Calculated properties

HSE06 gives ε-FeO(OH) in Pmn21 a calculated VBM–CBM gap of 3.2 eV.
r2SCAN+rVV10 gives monoclinic BaSnS2 in P2_1/c a bulk modulus of 31.2 GPa.
r²SCAN gives orthorhombic ZrNbB2 in Amm2 a plasma frequency of 4.62 eV, a Fermi velocity v_F (rms) of 5.40 ×10⁵ m/s, a product of electrical resistivity ρ and carrier mean free path λ of 13.0 ×10⁻¹⁶ Ω m², a lowest plasma frequency ω_p of 3.25 eV, a Drude plasma energy (maximum over directions) of 6.41 eV and a resistivity × MFP along the best axis of 7.00 ×10⁻¹⁶ Ω m².
r2SCAN+U gives monoclinic AlTaW2O8 in P2/c a density of states effective mass for electrons of 3.2 mₑ, a N_C (300 K) of 1.4e+20 per cm³, a ΔE to next CB (same spin) of 0.00 eV, a hole effective mass of 8.4 mₑ, a density of states effective mass of holes of 12 mₑ and an effective density of states at the valence band edge at room temperature of 9.8e+20 per cm³.
r²SCAN predicts that tetragonal HfPt2Cu in I4/mmm has a D(E_F) with spin-orbit interaction of 0.36 per eV per atom and a cohesive energy including spin-orbit coupling of 5.96 eV atom⁻¹.
r2SCAN+U+rVV10 predicts that MnFeCl4 in C2/m has an on-site magnetic moment m_Mn of 4.49 Bohr magnetons and an on-site magnetic moment m_Fe of -3.63 Bohr magnetons.
r²SCAN gives HfZrPd in I4mm a magnitude of C_Q(Zr) of 11.0 MHz, a highest Zr NQR frequency of 3.31 MHz, an EFG tensor eigenvalue V_zz for Pd of -6.56 ×10²¹ V/m², an electric field gradient asymmetry η at the palladium nucleus of 0.00, a magnitude of C_Q(Pd) of 105 MHz and a highest Pd NQR frequency of 31.4 MHz.
r²SCAN predicts that monoclinic Li2GaAlSi2O8·2H2O in P2_1 has an average electron effective mass of 0.54 mₑ.
r2SCAN+rVV10 predicts that monoclinic Ca2AgScTe4 in P2/m has a NN Sc–Te separation of 2.95 angstrom, a NN Ag–Te separation of 3.01 angstrom and a NN Ca–Te separation of 3.10 angstrom.
r2SCAN+rVV10 predicts that InZrSe2 in C2/m has an EFG tensor eigenvalue V_zz for In of 9.12 ×10²¹ V/m², an electric field gradient asymmetry η at the indium nucleus of 0.90, a magnitude of C_Q(In) of 170 MHz, a highest In NQR frequency of 26.4 MHz, an EFG tensor eigenvalue V_zz for Zr of -3.22 ×10²¹ V/m² and an electric field gradient asymmetry η at the zirconium nucleus of 0.47.
HSE06 predicts that triclinic C11H12O5 in P1 has a calculated minimum direct band gap of 4.60 eV and a calculated SOC-corrected band gap of 4.59 eV.
r2SCAN+rVV10 gives RbHTe in Amm2 a density of states effective mass for electrons of 3.8 mₑ, a N_C (300 K) of 1.9e+20 per cm³, a ΔE to next CB of 2.23 eV, a hole effective mass of 1.3 mₑ, a density of states effective mass of holes of 2.0 mₑ and an effective density of states at the valence band edge at room temperature of 6.9e+19 per cm³.
HSE06 gives triclinic CuIn2SeS3 in P1 a magnitude of the largest Cu magnetic moment within atomic spheres of 0.48 Bohr magnetons and a magnitude of the largest Se magnetic moment within atomic spheres of 0.12 Bohr magnetons.
r²SCAN predicts that AlB2-type CrB2 in P6/mmm has a magnitude of C_Q(B) of 0.545 MHz and a highest B NQR frequency of 0.273 MHz. In the lab, CrB2 (P6/mmm) shows a quadrupole coupling of 0.57 MHz (for B, for ¹¹B, at room temperature, by nuclear magnetic resonance, on a powder).
r²SCAN predicts that orthorhombic MgCu2Zn6 in Immm has a cell volume per atom of 14 Å³/atom.
r²SCAN predicts that cubic Dy4RhCd in F-43m has a number of electrons per f.u. not assigned to any atom of 0.05.
r2SCAN+rVV10 shifted to the HSE06 gap predicts that monoclinic C4H7I2NS2 in Cc has a threshold energy for direct absorption of 1 per micrometer of 3.24 eV, a calculated absorption edge offset above E_g of 0.05 eV, a threshold energy for direct absorption of 10 per micrometer of 3.62 eV, a direct optical absorption coefficient α at λ = 589 nm of 0.00 per μm and a maximum theoretical PV efficiency for a 0.5-micrometer-thick absorber (direct absorption only) of 2.5 %.
r²SCAN predicts that cubic ordered Ba0.5Sr0.25Ca0.25 in F-43m has a plasma frequency of 1.40 eV, a Fermi velocity v_F (rms) of 2.27 ×10⁵ m/s and a product of electrical resistivity ρ and carrier mean free path λ of 61.9 ×10⁻¹⁶ Ω m².
r2SCAN+rVV10 gives monoclinic MgGeF6·6H2O in P2_1/c a mean net atomic charge of Mg from Bader analysis of 1.78 e, a mean net atomic charge of Ge from Bader analysis of 2.80 e, a mean net atomic charge of O from Bader analysis of -1.29 e, a mean net atomic charge of H from Bader analysis of 0.64 e and a mean net atomic charge of F from Bader analysis of -0.76 e.
r2SCAN+U gives monoclinic Gd5V2O12 in C2 a Gd 5d orbital occupancy per atom of 1.2, a VBM-referenced center of mass of the occupied Gd 5d partial DOS of -3.33 eV, a Gd 4f orbital occupancy per atom of 7.1, a VBM-referenced center of mass of the occupied Gd 4f partial DOS of -3.02 eV, a V 3d orbital occupancy per atom of 2.9 and a VBM-referenced center of mass of the occupied V 3d partial DOS of -4.26 eV.
r²SCAN gives tetragonal Zr2MoSi2 in P4/mbm a plasma frequency of 2.48 eV, a Fermi velocity v_F (rms) of 3.64 ×10⁵ m/s and a product of electrical resistivity ρ and carrier mean free path λ of 31.2 ×10⁻¹⁶ Ω m².
r²SCAN gives Heusler Ru2TaGa in Fm-3m a B/G ratio of 1.93, a P-wave velocity V_P of 5.87 km/s, a transverse sound velocity of 3.25 km/s, a Debye-averaged speed of sound of 3.62 km/s, a θ_D of 442 K and a κ_min of 1.2 W m-1 K-1.
r²SCAN gives tetragonal MnPt3 in I4/mmm a cell volume per atom of 15 Å³/atom. Experimentally, MnPt3 (Pm-3m) has a volume of 14.80 Å³/atom (diffraction).
r²SCAN gives Zr3GeSi in Cmmm a bulk elastic modulus of 134 GPa.
r2SCAN shifted to the HSE06 gap predicts that trigonal Cu2InGaO4 in P-3m1 has a long-wavelength refractive index of 2.11, an optical dielectric constant of 4.44, a refractive index at 589 nm of 2.18, a static electronic birefringence of 0.182, a double refraction for 589 nm light of 0.225 and a threshold energy for direct absorption of 1 per micrometer of 3.79 eV.
r²SCAN predicts that orthorhombic LaY3Al2 in Pmc2_1 has a bulk elastic modulus of 51 GPa.
r²SCAN predicts that tetragonal ZrNbMn2 in P4/mmm has an enthalpy of formation of 0.0 eV atom⁻¹.
r²SCAN gives rhombohedral Ca3Ni2Al7 in R-3m (remark: metallic, and in good metals electrons carry most of the heat) a B/G ratio of 1.41, a P-wave velocity V_P of 6.77 km/s, a transverse sound velocity of 4.09 km/s, a Debye-averaged speed of sound of 4.52 km/s, a θ_D of 507 K and a κ_min of 1.2 W m-1 K-1.
r²SCAN gives Er3FeGe3 in Cmcm a NN Fe–Ge separation of 2.51 angstrom, a Ge–Ge nearest-neighbor distance of 2.66 angstrom and a NN Er–Ge separation of 2.90 angstrom.
r2SCAN+rVV10 predicts that monoclinic C10H14AgNO6S in P2_1 has a hull distance of 179 meV per atom, a crystal binding energy relative to isolated atoms of 4.63 eV atom⁻¹ and a ρ_calc of 2.08 g/cm3.
r²SCAN predicts that cubic LiRhPdIn in F-43m has a perceptual lightness L* of 81, a CIE a* of 1, a yellowness (b*) of 5 and a CIELAB chroma C* of 5.
r²SCAN predicts that tetragonal ordered ZnGa0.5Al4.5 in P4/mmm has an Al 3p orbital occupancy per atom of 2.2 and a barycentre of the filled part of the Al 3p band referenced to the Fermi energy of -4.61 eV.